r2SCAN+rVV10 run on LiBiOCl₂ (P4/nmm) finished: volume = 18.7 Å³ per atom
r2SCAN+rVV10 run on Y₂CuO₂Cl₃ (P2₁/m) finished: formation energy = -2.72 eV per atom
DFT-r2SCAN run on Pb3BrF5 (R3m) finished: density = 7.74 g/cm³, energy above competing phases = 54 meV/atom, cohesive energy = 3.83 eV/atom
DFT-PBE run on ScPd (Pm-3m) finished: formation energy = -0.90 eV per atom [experimental value: formation enthalpy -179 kJ/mol, or -0.926 eV/atom]
PET-MAD (on structures that it relaxed, not DFT) run on NbNiGe(210) slab (Pnma) finished: barrier to splitting gaseous H2 by a learned potential, which relaxed the structures = 0.00 eV, barrier to splitting adsorbed H2 by a learned potential, which relaxed the structures = 0.19 eV
DFT-r2SCAN run on Ba₅Cd₄Zn₆O₁₅ (C2/m) finished: net magnetic moment = 0.00 μB per atom
DFT-r2SCAN run on UGeTe (P21/m) finished: volume = 26.2 Å³ per atom [experimental value: UGeTe (I4/mmm): volume 24.73 Å³/atom (diffraction)]
Our DFT code (PBEsol) run on Si: the Si(001) surface with 1 B, 1 Cl and 2 Si added, structure 36908e finished: energy from the start = -0.45 eV
Quantum ESPRESSO (PBE) run on wurtzite (2H) GaN layer 20 µm thick with a dopant density of 4 × 10^15 cm^-3 finished: breakdown voltage = 1760 V, peak field at breakdown = 1.66 MV/cm, log10 of the tunnelling current at breakdown = -2.72 A/cm², electrons' drift velocity at breakdown = 1.21 10⁷ cm/s, holes' ionisation threshold = 2.93 eV
DFT-r2SCAN run on LiAlSi2N4 (I-42m) finished: volume = 9.5 Å³ per atom
VASP (PBE) run on 1.4 µm of AlGa3As3P, doped to 1e15 cm⁻³ finished: breakdown voltage = 46.6 V, log10 of the tunnelling current at breakdown = -9.02 A/cm², electrons' ionisation threshold = 2.52 eV
VASP (PBEsol with hybrid band edges) run on 4H-SiC with aluminum doping of 10^18.5 cm⁻³ for a growth temperature of 1750 °C and an anion share of 1 finished: log10 of the holes per cm³ = 16.24, log10 of the compensating charge per cm³ = 14.23, supersaturation = -0.876 eV
VASP (PBE, rigid bands) run on Br|Si2|H at −1.5% strain with 16.5×10¹² holes per cm² finished: Stark shift of the gap = 27 meV
DFT-r2SCAN run on SrSc₂O₄ (Fd3̄m) finished: volume = 14.2 Å³ per atom
DFT-PBE run on Hf₂CuSb₃ (P4̄m2) finished: volume = 22.0 Å³ per atom [experimental value: volume 22.03 Å³/atom (diffraction)]
r2SCAN solubilities by mass action, with pair-diffusion equations run on 60 nm of Ge with 2×10¹⁹ cm⁻³ Ga on 1×10¹⁶ cm⁻³ As, after 0.15 s at 750 °C finished: active dopant at the surface = 2.00 10¹⁹ cm⁻³